HfNbONS2 (space group P21)
functional: r2SCAN+rVV10
formation energy: -1.94 eV atom⁻¹

Cd₂SbAs₃ (space group #5)
functional: r2SCAN+rVV10
formation energy: -0.10 eV atom⁻¹

Pt₂P₂HS₂Cl (space group #7)
functional: r²SCAN
formation energy: -0.61 eV atom⁻¹

CuGe₃Si (space group #164)
functional: r²SCAN
formation energy: 0.01 eV atom⁻¹

CeOBr₂ (space group #194)
functional: HSE06+D3
formation energy: -2.38 eV atom⁻¹

ScSbO₃ (space group #148)
functional: r2SCAN+rVV10
formation energy: -2.63 eV atom⁻¹

NbTa₃ZrN₆ (space group #182)
functional: r²SCAN
formation energy: -1.45 eV atom⁻¹

Tm₈SiP₆ (space group #225)
functional: r²SCAN
formation energy: -1.55 eV atom⁻¹

Zn₃Ag₂Cu (space group #123)
functional: r²SCAN
formation energy: -0.06 eV atom⁻¹

Ga₁₂ZnO₁₉ (space group #148)
functional: r²SCAN
formation energy: -2.04 eV atom⁻¹

α-WB
functional: r²SCAN
formation energy: -0.38 eV atom⁻¹
expt.: formation enthalpy = -66.1 kJ/mol (tetragonal, 298 K)

Zn₄CdS₅ (space group #160)
functional: r²SCAN
formation energy: -0.93 eV atom⁻¹

Ca₃AsSe (space group #156)
functional: r²SCAN
formation energy: -1.47 eV atom⁻¹

Sc₃Se₄ (space group #12)
functional: r²SCAN
formation energy: -1.97 eV atom⁻¹

V₂Ni₂TeSeBr₄ (space group #156)
functional: r²SCAN
formation energy: -0.87 eV atom⁻¹

VCrPdAu (space group I-4m2)
functional: r²SCAN
formation energy: -0.17 eV atom⁻¹

Ti₃Na₂O₇ (space group #11)
functional: r2SCAN+U
formation energy: -3.00 eV atom⁻¹
expt.: formation enthalpy = -3482 kJ/mol (298 K, Kubaschewski's thermochemical tables)

Ge4O3S5 (space group P2)
functional: r²SCAN
formation energy: -0.84 eV atom⁻¹

AlZnPSe (space group #160)
functional: r²SCAN
formation energy: -0.79 eV atom⁻¹

Cu₃MnMg₂Sb₃ (space group #44)
functional: r²SCAN
formation energy: -0.27 eV atom⁻¹

CuGeAsSe (space group #160)
functional: r²SCAN
formation energy: -0.19 eV atom⁻¹

BiMn₂Te (space group #187)
functional: r²SCAN
formation energy: -0.23 eV atom⁻¹

Sn₂OF₂ (space group #12)
functional: HSEsol
formation energy: -1.89 eV atom⁻¹

SiClF₃ (space group #160)
functional: r2SCAN+rVV10
formation energy: -2.91 eV atom⁻¹

MnNd₂N₂ (space group #139)
functional: SCAN
formation energy: -1.27 eV atom⁻¹

WInCsO₄BrCl (space group #64)
functional: HSE
formation energy: -1.91 eV atom⁻¹

Ta₃CaON₅ (space group #144)
functional: HSE
formation energy: -1.45 eV atom⁻¹

BaSe2 (space group P3121)
functional: r2SCAN+rVV10
formation energy: -1.58 eV atom⁻¹

GaFeN₂ (space group #122)
functional: r2SCAN+rVV10
formation energy: -0.39 eV atom⁻¹

Sc₂CsTe₄ (space group #10)
functional: r²SCAN
formation energy: -1.33 eV atom⁻¹

CdMgTe₂ (space group #115)
functional: r2SCAN+rVV10
formation energy: -0.77 eV atom⁻¹

IrTe₃ (space group #29)
functional: r2SCAN+rVV10
formation energy: -0.27 eV atom⁻¹